Simulation summary

K in Im-3m by PET-MAD-S 1.6 (machine-learned potential) → average volume per atom 75.4 Å³/atom; vs lab value: volume 71.77 Å³/atom (66 K, diffraction)
chalcopyrite ZnSnAs2 in I-42d by DFT-HSE06 → calculated bandgap 0.74 eV; vs lab value: band gap 0.73 eV (chalcopyrite, at Γ)
orthorhombic Mg5ZnS6 in Cmmm by DFT-r2SCAN → reciprocal of the direction-averaged inverse hole effective mass 0.569 m_0
tetragonal Sc3Ga2N5 in I4/mmm by vdW-DF → calculated bandgap 0.33 eV
orthorhombic Ga2AlAs3 in Imm2, +4.5% (001) biaxial strain by DFT-PBEsol → maximum first-shell bond length around aluminum 2.498 angstrom, relative change in the (001) interplanar spacing -4.557 %
monoclinic Al4P2AsSb in Cm, at the lattice parameters of Ga4P2AsSb by DFT-PBEsol → ΘD (elastic) 399.0 K
orthorhombic B3N2P in Imm2, uniaxial strain ε = +0.8% along [100] by DFT-r2SCAN → effective mass of electrons 0.33 m_0
LiV8GaO16 in P-1 by PBE+U → average volume per atom 11.7 Å³/atom
FeSi-type MnSi by MACE-MPA-0 (machine-learned potential) → E_form -0.51 eV/atom; vs lab value: formation enthalpy -14.48 kcal/mol (298 K)
monoclinic Hf2TiVO8 in Cm, uniaxial strain ε = -1.5% along [001] by DFT-PBEsol → largest atomic spin magnetic moment 0.915 μ_B, E_strain 1.838 meV atom⁻¹, uniaxial stress (tension positive) -2.786 GPa
1T-PtSe2 in P-3m1, uniaxial strain ε = -3% along [1-100] by optB88-vdW (remark: doubtful: it relaxed to a cell whose proportions differ from the given one's by over 8%) → N(E) within ~0.2 eV of EF 0.152 states/eV per atom, E_strain 6.945 meV atom⁻¹, uniaxial stress (tension positive) -3.363 GPa
orthorhombic Ho2Co2In in Pbam by DFT-PBE → E_form -0.30 eV/atom